DFT results

C10H14O4Pt [No. 2] was studied in HSE06+D3, where its maximum first-shell H–neighbour separation r_max equals 1.094 angstrom.
Lu3PBi2 [P-3m1] (-2.25% biaxial strain in the (0001) plane, other dimensions held) was studied in DFT-PBEsol, where its near-Fermi-level density of states (DOS, window half-width ≈ 0.2 eV) equals 0.265 states/eV per atom, its strain energy per atom equals 13.75 meV per atom and its mean biaxial stress (tension positive) equals -3.814 GPa.
Within vdW-DF3-opt1, SnS (tin sulfide) [No. 44] (+1% uniaxial strain along [001]) is found to have a strain energy per atom of 0.438 meV per atom and a uniaxial tensile stress (negative in compression) of 0.603 GPa.
Within rVV10, C28H20N2O2S2 [No. 14] (at 1 GPa) (remark: without LO-TO splitting) is found to have a maximum zone-center phonon frequency (no LO-TO splitting) of 3168 cm-1.
the Cu-Au-Bi-Sn compound CuAuBiSn2 [No. 156] was studied in AM05, where its volume equals 23.1 Å3/atom.
Al2AsB3P4 [No. 160] (-3% biaxial strain in the (0001) plane) was studied in DFT-r2SCAN, where its (0001) out-of-plane strain equals 0.996 %.
Sr4MgZn3Ge4 (strontium magnesium zinc germanide) [No. 44] was studied in DFT-r2SCAN, where its near-Fermi-level density of states (DOS, window half-width ≈ 0.4 eV) equals 0.192 states/eV per atom.
Al4AsBiPSb [No. 6] was studied in PET-MAD-S 1.6 (machine-learned potential), where its softest optical mode frequency at q = 0 (negative if unstable) equals 35.66 cm-1.
Within DD-r2SCANH, Be2CuAlTe4 (beryllium copper aluminum telluride) [No. 121] is found to have a computed minimum direct band gap of 2.636 eV.
the Pt-Au-Pb compound PtAuPb2 [No. 51] was studied in DFT-r2SCAN (remark: doubtful), where its length of lattice vector b equals 4.164 angstrom and its lattice constant c equals 7.851 angstrom.
Within r2SCAN+D3(BJ), LaCuGeI [R-3m] is found to have a ρ of 6.077 g/cm³, a mean nearest-neighbour (NN) spacing of 2.747 angstrom, an a of 4.203 angstrom, a lattice constant c of 43.09 angstrom and an average distance from the Cu site to its 4 nearest neighbors of 2.461 angstrom.
Within DFT-PBEsol, Al2As3Ga2N [No. 115] (+2.25% biaxial strain in the (001) plane) is found to have a median of the optical transition energies of 4.059 eV, a strain energy per atom of 7.514 meV per atom and a mean biaxial stress (tension positive) of 2.699 GPa.
Within rMS-RPBEl, the Ti-Ir-Bi compound Ti6IrBi [No. 200] (at 6 GPa) is found to have a volume of 16.4 Å3/atom.
Within DFT-r2SCAN, Hf2Fe2Ir2TlGa [P-4m2] is found to have a reflectivity R(λ = 589 nm) of 53.36 %, a n(589 nm) of 4.371, an Im(ñ) at 589 nm of 2.939, a n(193 nm) of 1.828 and an Im(ñ) at 193 nm of 2.385.
Within HSE06+D3, C11H13ClN2O [No. 2] (+0.5% uniaxial strain along [100]) is found to have a computed bandgap energy of 4.18 eV.
Within DFT-HSE06, O8Pb6Si [No. 216] is found to have a computed bandgap energy of 3.20 eV.
As measured, unstrained BaNb2O6 (C2221) has a band gap of 3.77 eV (powder, diffuse reflectance). BaNb2O6 (barium niobium oxide) [No. 51] (+0.8% biaxial strain in the (010) plane) was studied in TPSSh, where its computed minimum direct band gap equals 3.395 eV.
Within DFT-PBEsol, Pb5S2Se2Te [No. 12] is found to have an E_form of -0.48 eV/atom.
Within DFT-r2SCAN, AuAlSe2 (gold aluminum selenide) [No. 122] is found to have an E_form of -0.57 eV/atom.
CaRhS3 (calcium rhodium sulfide) [No. 63] was studied in SevenNet-l3i5 (machine-learned potential) (remark: doubtful: it relaxed to a cell whose proportions differ from the given one's by over 8%; without LO-TO splitting), where its maximum zone-center phonon frequency (no LO-TO splitting) equals 339 cm-1.
Within DFT-HSE06, Mo2As3 (molybdenum arsenide) [No. 12] (+1% uniaxial strain along [001]) is found to have a computed bandgap energy of 0.00 eV.
Nb8Co4SnSb3 (niobium cobalt tin antimonide) [No. 8] (-3.6% biaxial strain in the (100) plane) was studied in DFT-HSE06, where its computed bandgap energy equals 0.00 eV.
Within DFT-HSE06, BCaMg2N3 [No. 139] is found to have a computed bandgap energy of 1.41 eV.
Al6As3GaSb4 [No. 160] was studied in DFT-HSE06, where its computed bandgap energy equals 1.03 eV.